{"formula": "ThSi", "sg": "P63/mmc", "case": "started as wurtzite", "xc": "optB88-vdW", "remark": "doubtful: it includes the strain energy of another functional's geometry", "ΔE (vs. Pnma phase) [meV per atom]": 468.6}
{"formula": "Hg2BrI", "sg": "I4mm", "case": "+3% biaxial strain in the (110) plane", "xc": "DFT (r2SCAN)", "hole conductivity effective mass (directional harmonic mean) [m_e]": 1.107, "total energy per atom referenced to zero strain [meV per atom]": 10.72, "average in-plane normal stress (+ tensile, − compressive) [GPa]": 1.500}
{"formula": "AlInSc2N4", "sg": "Pmmm", "xc": "DFT (PBEsol)", "a [Å]": 3.101, "b-axis length [Å]": 4.463, "c-axis lattice parameter [Å]": 6.273, "density [g/cm³]": 5.503, "mean nearest-neighbour distance [Å]": 2.152, "shortest center-to-vertex distance in the Sc coordination polyhedron [Å]": 2.172}
{"formula": "2H-SiC", "sg": "P63mc", "case": "-2% uniaxial strain along [1-100]", "xc": "GW (G₀W₀@LDA)", "theoretical minimum vertical band gap [eV]": 4.974, "measured": "unstrained SiC (cubic, F-43m): smallest direct gap = 6.0 eV (300 K)"}
{"formula": "ZrTi7Si8", "sg": "Amm2", "case": "-1.6% biaxial strain in the (100) plane", "xc": "DFT (PBEsol)", "cell volume per atom [Å³ per atom]": 14.5}
{"formula": "Al2PAs", "sg": "P3m1", "case": "ε_[0001] = -3%, uniaxial", "xc": "HSE06@PBE", "theoretical minimum vertical band gap [eV]": 2.400}
{"formula": "AlAg", "sg": "P-6m2", "xc": "DFT (PBEsol)", "electronic density of states near the Fermi level (within about 0.2 eV) [states/eV per atom]": 0.240, "avg. Fermi velocity v_F [10⁵ m/s]": 9.953, "Drude plasma energy ħω_p averaged over directions [eV]": 6.778, "intraband plasma frequency ω_p (E ∥ ab) [eV]": 6.728, "intraband plasma frequency ω_p (E ∥ c) [eV]": 6.878, "orientation-averaged ρλ product [10⁻¹⁶ Ω m²]": 12.46}
{"formula": "W3NbSe8", "sg": "Imm2", "case": "-4.5% axial strain along [001] at fixed cross-section", "xc": "PBE+D3(BJ)", "remark": "doubtful", "electronic density of states near the Fermi level (within about 0.4 eV) [states/eV per atom]": 0.292}
{"formula": "NbSiC2", "sg": "Pm", "xc": "DFT (PBE)", "cell volume per atom [Å³ per atom]": 12.4}
{"formula": "ReVRbO6", "sg": "Ima2", "xc": "PBE+U", "a [Å]": 7.042, "b-axis length [Å]": 9.694, "c-axis lattice parameter [Å]": 8.265}
{"formula": "Al2Sc2YN5", "sg": "R3m", "xc": "DFT (PBE)", "remark": "doubtful: the gap is so narrow that the bands may be inverted", "hole conductivity effective mass (directional harmonic mean) [m_e]": 0.406}
{"formula": "LiF", "sg": "Fm-3m", "case": "at 10 GPa", "xc": "GW (G₀W₀@PBE)", "theoretical band-gap energy [eV]": 14.88, "measured": "LiF (Fm-3m) at ambient pressure: band gap = 14.2 eV (bulk)"}
{"formula": "MoTe2 (molybdenum(IV) telluride)", "case": "2D sheet", "xc": "DFT (r2SCAN)", "average in-plane Young's modulus of the sheet [N/m]": 81.92}
{"formula": "MnFeCo2Ni4", "sg": "Pmm2", "case": "+4.5% shear strain between [010] and [001]", "xc": "DFT (PBEsol)", "electronic density of states near the Fermi level (within about 0.2 eV) [states/eV per atom]": 0.985, "spin polarization near E_F [%]": -9.50, "maximum local spin moment [Bohr magnetons]": 2.887, "total energy per atom referenced to zero strain [meV per atom]": 10.22, "tangential stress [GPa]": 6.878}
{"formula": "Cs2ClBr", "sg": "P4/mmm", "case": "-1.5% biaxial strain in the (001) plane", "xc": "GW (G₀W₀@PBEsol)", "theoretical minimum vertical band gap [eV]": 7.240}
{"formula": "Bi2S3 (bismuth sulphide)", "sg": "C2/m", "xc": "PBE+D3(BJ)", "cell volume per atom [Å³ per atom]": 26.0, "measured": "Bi2S3 (Pnma): volume = 25.36 Å³/atom (diffraction)"}
{"formula": "NaFeO2", "sg": "C2/m", "case": "+1.6% biaxial strain in the (100) plane", "xc": "DFT (PBE)", "cell volume per atom [Å³ per atom]": 11.1, "measured": "unstrained NaFeO2 (Pna21): volume = 13.60 Å³/atom (diffraction)"}
{"formula": "Zn2SiGeAs4", "sg": "Pc", "xc": "MACE-MPA-0 (machine-learned potential)", "cell volume per atom [Å³ per atom]": 23.0}
{"formula": "Cd2SeTe", "sg": "P3m1", "case": "(0001) in-plane biaxial strain of +3%", "xc": "PET-MAD-S 1.6 (machine-learned potential)", "lowest zone-center optical phonon frequency (negative if imaginary) [1/cm]": 33.57}
{"formula": "ZnMgTe2", "sg": "P3m1", "xc": "DFT (PBE)", "cell volume per atom [Å³ per atom]": 32.0}
{"formula": "Al4NAs2Sb", "sg": "R3m", "xc": "DFT (PBE)", "heat of formation [eV per atom]": -0.25}
{"formula": "MnLi2N2", "sg": "P-3m1", "xc": "PW91", "net spin moment [Bohr magnetons per atom]": 0.60}
{"formula": "InGeSbTe4", "sg": "I-4m2", "xc": "PET-OMat-S (machine-learned potential)", "cell volume per atom [Å³ per atom]": 31.8}
{"formula": "anatase-type tin(IV) oxide", "xc": "r2SCAN+D3(BJ)", "remark": "doubtful: it includes the strain energy of another functional's geometry", "ΔE (vs. P63/mmc phase) [meV per atom]": -540.4}
{"formula": "AuCsF2", "sg": "R-3m", "xc": "DFT (LDA)", "theoretical minimum vertical band gap [eV]": 0.275}
{"formula": "SnSi2O6", "sg": "C2/c", "case": "(100) in-plane biaxial strain of -0.5%", "xc": "SevenNet-0 (machine-learned potential)", "total energy per atom referenced to zero strain [meV per atom]": 0.412, "average in-plane normal stress (+ tensile, − compressive) [GPa]": -1.043}
{"formula": "Sc3SnC", "sg": "Pm-3m", "xc": "DFT (r2SCAN)", "electronic density of states near the Fermi level (within about 0.2 eV) [states/eV per atom]": 0.479, "VRH shear modulus G [GPa]": 87.26, "VRH Young's modulus [GPa]": 206.7, "second-order elastic constant C11 [GPa]": 235.7, "second-order elastic constant C12 [GPa]": 45.87, "second-order elastic constant C44 [GPa]": 82.49}
{"formula": "Zn2CdMg2Se5", "sg": "Imm2", "xc": "HSEsol", "theoretical minimum vertical band gap [eV]": 2.323}
{"formula": "Cu7Ag2Pt3", "sg": "P-4m2", "xc": "PET-OMat-S (machine-learned potential)", "VRH shear modulus G [GPa]": 48.47, "VRH Young's modulus [GPa]": 131.7, "second-order elastic constant C11 [GPa]": 187.2, "second-order elastic constant C12 [GPa]": 145.9, "second-order elastic constant C13 [GPa]": 133.1, "second-order elastic constant C33 [GPa]": 203.1}
{"formula": "MoAsI", "sg": "P-6m2", "xc": "DFT (r2SCAN)", "electronic density of states near the Fermi level (within about 0.2 eV) [states/eV per atom]": 1.012}
{"formula": "SnSe", "case": "sheet, on the lattice of GeSe", "xc": "MS2", "conduction band minimum below the vacuum level [eV]": 3.18}
{"formula": "SnMgHgSe2S2", "sg": "C2", "xc": "DFT (LDA)", "remark": "doubtful: it includes the strain energy of another functional's geometry", "heat of formation [eV per atom]": -0.60}